Ag3P11 (space group Cm) | DFT (PBEsol) | volume: 20 Å^3/atom; vs measured: volume 20.31 Å³/atom (diffraction)
Ga2Al2PSb3 (space group R3m) | DFT (PBEsol) | volume: 27 Å^3/atom
ZnPSeS2 (space group C2/m) | HSE06+D3 | volume: 21 Å^3/atom
MoNbAl6 (space group Cmmm) | DFT (PBEsol) | volume: 15 Å^3/atom
Pd5Sn (space group C2/m), under biaxial strain of +1.5% in the (010) plane | DFT (PBEsol) | volume: 15 Å^3/atom
GeS2 (space group P42/mnm) | r²SCAN+D3(BJ) | volume: 20 Å^3/atom; vs measured: GeS2 (I-42d): volume 22.88 Å³/atom (diffraction)
LaAu2ZnGa (space group I-4m2) | DFT (r2SCAN) | volume: 21 Å^3/atom
CdSn3O4 (space group Amm2) | HSE06+D3(BJ) | volume: 16 Å^3/atom
Cd2GaBiO6 (space group R3) | hybrid DFT (HSE06) | volume: 12 Å^3/atom
anatase-type zirconia, external pressure of 4 GPa | rigid-ion Morse (force field) | volume: 14 Å^3/atom; vs measured: ZrO2 (P21/c) at ambient pressure: volume 11.74 Å³/atom (diffraction)
zinc blende magnesium selenide | DFT (r2SCAN) | volume: 26 Å^3/atom
Ca3SeC3 (space group P-6m2), -1.5% uniaxial strain along [0001] | SevenNet-l3i5 (machine-learned potential) | volume: 19 Å^3/atom